1. monoclinic ordered Hf0.5Zr0.5Se2 (C2/m, no. 12), 2D sheet, 1-layer: PBE calculated smallest direct gap 0.438 eV
2. tetragonal lead zinc oxide (PbZnO2) (P4mm, no. 99), 2D sheet, 4-layer-thick film: r2SCAN+rVV10 calculated smallest direct gap 1.050 eV
3. rhombohedral ordered Cd0.8Zn0.2Te(11-20) slab (R3m, no. 160), 9.1 Å thick film: optB88-vdW calculated smallest direct gap 1.548 eV; vs expt.: Cd0.8Zn0.2Te (alloy, F-43m): optical gap = 1.57 eV (300 K, transmission cut-on energy, optical transmission)
4. trigonal ordered GaTe0.5Se0.5 (P3m1, no. 156), 2D sheet, 1-layer: HSE06@PBE calculated smallest direct gap 1.926 eV; vs expt.: GaTe0.5Se0.5 (alloy, monoclinic, C2/m): band gap = 1.8 eV (nanostructure, photoluminescence)
5. monoclinic ordered Sn0.5Ge0.5O2(0 1 0) slab (P21/c, no. 14), 4.7 Å thick film: HSE06@PBE calculated smallest direct gap 3.530 eV
6. rhombohedral bismuth telluride (Bi2Te3) (R-3m, no. 166): r2SCAN+D3(BJ) calculated smallest direct gap 0.437 eV; vs expt.: smallest direct gap = 0.18 eV
7. trigonal ordered AlAs0.5Sb0.5(11-20) slab (P3m1, no. 156), 6.3 Å thick film: PBE0@PBE calculated smallest direct gap 2.139 eV
8. SnO2 (P3121): HSE06@PBE calculated smallest direct gap 3.446 eV; vs expt.: SnO2 (tetragonal, P42/mnm): band gap = 3.6 eV
9. B1 SrTe: HSE06+D3(BJ) calculated smallest direct gap 3.240 eV; vs expt.: smallest direct gap = 3.6 eV (optical spectroscopy)
10. monoclinic ZnP2: HSE06@PBE calculated smallest direct gap 1.455 eV; vs expt.: band gap = 1.6 eV (black modification (type 2), single crystal, 2 K, from D exciton series, E perpendicular to c)
11. trigonal Sn2GeSeTe2(11-20) slab (P3m1, no. 156), 4.3 Å thick film: TPSS calculated smallest direct gap 1.239 eV
12. InGaSe2 (P-3m1), sheet, 1 layer: LDA calculated smallest direct gap 1.620 eV
13. monoclinic BiSbSeTe2 (Cm, no. 8): HSE06@PBE calculated smallest direct gap 0.237 eV
14. monoclinic In4TeSeS2 (Pm, no. 6), 2D sheet, 2-layer-thick film: r2SCAN+D3(BJ) calculated smallest direct gap 1.317 eV
15. rhombohedral yttrium scandium gallium nitride (Y2ScGaN4) (R3m, no. 160): r²SCAN calculated smallest direct gap 1.772 eV
16. rhombohedral GaInPAs(11-20) slab (R3m, no. 160), 6.2 Å thick film: HSE06@PBE calculated smallest direct gap 1.424 eV
17. cristobalite-type AlPO4(1 0 0) slab (I-4, no. 82), 10.2 Å thick film: PBE0@PBE calculated smallest direct gap 6.417 eV
18. monoclinic CsBSe3(0 0 1) slab (P21/c, no. 14), 5.9 Å thick film: PBE0@PBE calculated smallest direct gap 3.374 eV
19. beta-SiC(1 1 0) slab, 10.8 Å layer with hydrogen surface passivation: HSE06@PBE calculated smallest direct gap 2.843 eV; vs expt.: bulk SiC (cubic, F-43m): smallest direct gap = 6.0 eV (300 K)
20. InSbSe3 (R3m), sheet, 2 layers: r2SCAN+D4 calculated smallest direct gap 0.917 eV; vs expt.: bulk InSbSe3 (Pnma): band gap = 0.92 eV (optical measurement)
21. B1 BaS(1 1 0) slab, 9.1 Å thick film: PBE0@PBE calculated smallest direct gap 3.939 eV; vs expt.: bulk BaS (NaCl structure, Fm-3m): smallest direct gap = 3.94 eV (2 K, at X)
22. 1T-SnSSe: HSE06@PBE calculated smallest direct gap 1.984 eV
23. trigonal Al3PAsSb(11-20) slab (P3m1, no. 156), 8.2 Å thick film: PBE+D3(BJ) calculated smallest direct gap 1.139 eV
24. orthorhombic ordered Si0.5Ge0.5O2 (Cmmm, no. 65): PBE0@PBE calculated smallest direct gap 5.280 eV